First-principles data

- orthorhombic Ge5C [Imm2, no. 44]: TPSS near-Fermi-level density of states (DOS, window half-width ≈ 0.2 eV) 0.080 states/eV per atom
- Mn2OSeI2 [Pmm2]: LDA near-Fermi-level density of states (DOS, window half-width ≈ 0.2 eV) 0.308 states/eV per atom, spin polarisation in the vicinity of the Fermi level 45.22 %, maximum atom-resolved spin moment 4.156 μ_B
- orthorhombic Ag3Pt3Si2 [Pmmm, no. 47]: LDA near-Fermi-level density of states (DOS, window half-width ≈ 0.2 eV) 0.523 states/eV per atom
- MoP [P-6m2], +1.12% shear strain between [1-100] and [11-20]: PW91 near-Fermi-level density of states (DOS, window half-width ≈ 0.2 eV) 0.406 states/eV per atom, mean Fermi velocity ⟨vF⟩ 6.008 10⁵ m/s
- Re2Te3S, two-dimensional crystal, lattice fixed to that of W2Te3S: PBEsol near-Fermi-level density of states (DOS, window half-width ≈ 0.2 eV) 0.383 states/eV per atom
- cubic Li2AgBi [F-43m, no. 216]: WC near-Fermi-level density of states (DOS, window half-width ≈ 0.2 eV) 0.066 states/eV per atom
- rock-salt HfC [Fm-3m, no. 225]: r²SCAN near-Fermi-level density of states (DOS, window half-width ≈ 0.2 eV) 0.120 states/eV per atom, shear modulus (VRH average) 198.2 GPa, modulus of elasticity (Hill average) 470.8 GPa, elastic stiffness coefficient c11 535.0 GPa, elastic stiffness coefficient c12 109.5 GPa, elastic stiffness coefficient c44 189.0 GPa [measured: shear modulus = 179 GPa (ceramic, 298 K, self-bonded sintered compact), Young's modulus = 428 GPa (nanoindentation), C11 = 500 GPa (B1 NaCl, 298 K), C12 = 114 GPa (B1 NaCl, 298 K), C44 = 180 GPa (B1 NaCl, 298 K)]
- PtCoSi4 [R-3m]: LDA near-Fermi-level density of states (DOS, window half-width ≈ 0.2 eV) 0.184 states/eV per atom
- cubic PbTaO3 [Pm-3m, no. 221]: PBEsol near-Fermi-level density of states (DOS, window half-width ≈ 0.2 eV) 0.428 states/eV per atom
- Mo [Im-3m]: PW91 near-Fermi-level density of states (DOS, window half-width ≈ 0.2 eV) 0.646 states/eV per atom, mean Fermi velocity ⟨vF⟩ 7.672 10⁵ m/s, shear modulus (VRH average) 114.7 GPa, modulus of elasticity (Hill average) 299.5 GPa, elastic stiffness coefficient c11 452.6 GPa, elastic stiffness coefficient c12 159.9 GPa [measured: shear modulus = 126 GPa (polycrystal, 293 K), Young's modulus = 324 GPa (bcc, 298 K), C11 = 463.7 GPa (bcc, 298 K), C12 = 176 GPa (bcc)]
- TiVSi2 [Pmmm]: PW91 near-Fermi-level density of states (DOS, window half-width ≈ 0.2 eV) 0.724 states/eV per atom, mean Fermi velocity ⟨vF⟩ 3.680 10⁵ m/s
- hexagonal MgTiHg6 [P-6m2, no. 187]: PBEsol near-Fermi-level density of states (DOS, window half-width ≈ 0.2 eV) 0.657 states/eV per atom
- trigonal TaWSi2C4 [P3m1, no. 156], (0001) plane strained biaxially by -2.4%, remaining dimensions unchanged: r²SCAN near-Fermi-level density of states (DOS, window half-width ≈ 0.2 eV) 0.365 states/eV per atom, strain energy 23.44 meV/atom, direction-averaged in-plane stress σip (positive for tension) -13.59 GPa
- Sr2ZrNbO6 [P4/mmm], at 12 GPa: r²SCAN near-Fermi-level density of states (DOS, window half-width ≈ 0.2 eV) 0.200 states/eV per atom
- cubic TaAs [Fm-3m, no. 225]: PBE near-Fermi-level density of states (DOS, window half-width ≈ 0.2 eV) 0.828 states/eV per atom, mean Fermi velocity ⟨vF⟩ 5.886 10⁵ m/s, shear modulus (VRH average) 42.82 GPa, modulus of elasticity (Hill average) 117.7 GPa, energy relative to the I41md phase 570.6 meV/atom, Poisson's ratio (Voigt–Reuss–Hill average) 0.374
- trigonal PdCuAl2 [P-3m1, no. 164]: PBEsol near-Fermi-level density of states (DOS, window half-width ≈ 0.2 eV) 0.449 states/eV per atom, mean Fermi velocity ⟨vF⟩ 8.219 10⁵ m/s
- monoclinic Ag3Cu3Sn2 [Pm, no. 6], under uniaxial strain of +1% in the [001] direction: PBEsol near-Fermi-level density of states (DOS, window half-width ≈ 0.2 eV) 0.253 states/eV per atom, strain energy 0.175 meV/atom, uniaxial stress (+ tensile, − compressive) 0.436 GPa
- tetragonal Cs2AuCl4 [I4/mmm, no. 139]: PBEsol near-Fermi-level density of states (DOS, window half-width ≈ 0.2 eV) 0.316 states/eV per atom
- rock-salt HfN: MS2 near-Fermi-level density of states (DOS, window half-width ≈ 0.2 eV) 0.296 states/eV per atom, mean Fermi velocity ⟨vF⟩ 11.13 10⁵ m/s
- orthorhombic PtAgCuAl [Pmmm, no. 47], under uniaxial strain of +3.6% in the [001] direction: PBE near-Fermi-level density of states (DOS, window half-width ≈ 0.2 eV) 0.375 states/eV per atom, strain energy 7.171 meV/atom, uniaxial stress (+ tensile, − compressive) 4.024 GPa
- Pt6InSb [P4/mmm]: TPSS near-Fermi-level density of states (DOS, window half-width ≈ 0.2 eV) 0.371 states/eV per atom
- Ba4AlSn3 [Pmm2], +2.4% biaxial strain in the (001) plane: PBE near-Fermi-level density of states (DOS, window half-width ≈ 0.2 eV) 0.547 states/eV per atom, strain energy 7.237 meV/atom, direction-averaged in-plane stress σip (positive for tension) 1.250 GPa
- monoclinic Hf2TiCrN4 [P2/m, no. 10]: PBEsol near-Fermi-level density of states (DOS, window half-width ≈ 0.2 eV) 0.418 states/eV per atom, spin polarisation in the vicinity of the Fermi level -12.52 %, maximum atom-resolved spin moment 1.506 μ_B
- trigonal Ge2Ga2Te5 [P-3m1, no. 164], (0001) biaxial strain, ε = -1.2%: rVV10 (remark: doubtful: the k-mesh, or the interpolation on it, may be too coarse) near-Fermi-level density of states (DOS, window half-width ≈ 0.2 eV) 0.471 states/eV per atom